DFT results

[hybrid DFT (HSE06)] Ni7Co (space group R-3m), on the lattice of Mn7Co (remark: doubtful: the cell isn't fully relaxed): calculated band gap = 0.00 eV
[rSCAN] La2Cu2Au3 (space group C2/m), at 2 GPa: calculated band gap = 0.00 eV
[hybrid DFT (HSE06)] TiAu4 (space group I4/m), -1% biaxial strain in the (001) plane: calculated band gap = 0.00 eV
[DFT-PBEsol] CaCdNb4O12 (space group C2/m), -1% uniaxial strain along [010]: calculated band gap = 3.22 eV
[DD-r2SCANH] fcc argon: calculated band gap = 14.45 eV [experimental value: optical gap = 12.06 eV (n=1 exciton in vacuum-ultraviolet absorption)]
[DFT (r2SCAN)] Hf2CoSi2 (space group C2/m), -1.5% biaxial strain in the (001) plane: calculated band gap = 0.00 eV
[DFT (r2SCAN)] Zr3Ti3Sn2Ge (space group P-62m): calculated band gap = 0.00 eV
[TASK] CTe2 (carbon ditelluride) (space group P4_2/mnm), at 1.5 GPa: calculated band gap = 0.76 eV